First-principles data

VSi₂ (I4/mmm) was studied in DFT (PBEsol), where its atomic volume equals 12.5 Å³/atom. Experiment gives VSi2 (P6422) a volume of 12.82 Å³/atom (diffraction).